DFT results

trigonal MoW$_3$S$_3$Se$_5$ (P3m1, #156), at 1.5 GPa | r2SCAN+rVV10 | volume 19.1 Å^3/atom
tetragonal NiPd$_2$Sc$_3$ (P4/mmm, #123), -2% uniaxial strain along [110] | PBEsol | volume 16.6 Å^3/atom
rhombohedral Ni$_4$CaO$_8$ (R-3m, #166), -0.5% uniaxial strain along [0001] | PET-OMat-S (machine-learned potential) | volume 12.1 Å^3/atom
rhombohedral Ti$_2$Mg$_3$ (R-3m, #166) | r2SCAN+SOC | volume 20.0 Å^3/atom
tetragonal AlSc$_2$N$_3$ (I4/mmm, #139), +1.5% uniaxial strain along [001] | vdW-DF-C09 | volume 10.5 Å^3/atom
triclinic SnLiCsBr$_5$Cl (P1, #1) | r²SCAN | volume 37.1 Å^3/atom
rhombohedral zinc germanium diarsenide (R3m, #160) | PBEsol | volume 22.5 Å^3/atom; vs experiment: ZnGeAs2 (I-42d): volume 22.40 Å³/atom (diffraction)
tetragonal Fe$_2$Pt$_5$Ni (I4/mmm, #139) | HSE06 | volume 14.3 Å^3/atom
rhombohedral K$_2$H$_6$GeO$_6$ (R-3, #148) | optPBE-vdW | volume 10.0 Å^3/atom
In5AlAs2Sb4 (P3m1), +2% biaxial strain in the (0001) plane | PBEsol | volume 32.3 Å^3/atom
WPt2In (P4/mmm) | OFR2 | volume 16.3 Å^3/atom
hexagonal aluminium monosulfide (P6$_3$/mmc, #194), at 6 GPa | r2SCAN+D3(BJ) | volume 19.2 Å^3/atom
hexagonal ZnCaGe (P6$_3$/mmc, #194) | SevenNet-0 (machine-learned potential) | volume 22.1 Å^3/atom
tetragonal CuRb$_5$O$_2$Te (P4/mmm, #123) | HSE06 | volume 33.1 Å^3/atom
trigonal GaCsPH (P3m1, #156) | r2SCAN+D4 | volume 22.7 Å^3/atom
TaIr3Al2 (P4/mmm) | HISS | volume 13.9 Å^3/atom
orthorhombic Al$_5$WTi$_2$ (Pmmm, #47) | MACE-MPA-0 (machine-learned potential) | volume 15.6 Å^3/atom
trigonal Zn$_2$Pd$_2$MgSr (P-3m1, #164) | PBEsol | volume 19.6 Å^3/atom
orthorhombic Pt$_2$Mo (Immm, #71), -3% uniaxial strain along [010] | OFR2 | volume 14.9 Å^3/atom; vs experiment: unstrained Pt2Mo (Immm): volume 14.77 Å³/atom (diffraction)
cubic AlAgIrMg (F-43m, #216) | rev-vdW-DF2 | volume 15.3 Å^3/atom
LT-zirconium(IV) molybdate, -1% uniaxial strain along [010] | PET-OMAD-S (machine-learned potential) | volume 18.0 Å^3/atom; vs experiment: unstrained ZrMo2O8 (Pmn21): volume 17.87 Å³/atom (diffraction)
tetragonal MoWGe$_4$ (P4/mmm, #123) | HSE06 | volume 14.9 Å^3/atom
rhombohedral SnPbNa$_2$Cl$_6$ (R3, #146) | LDA | volume 26.2 Å^3/atom
CaMgVI6 (P312), +2% biaxial strain in the (0001) plane | MACE-MPA-0+D3(BJ) (machine-learned potential) | volume 36.9 Å^3/atom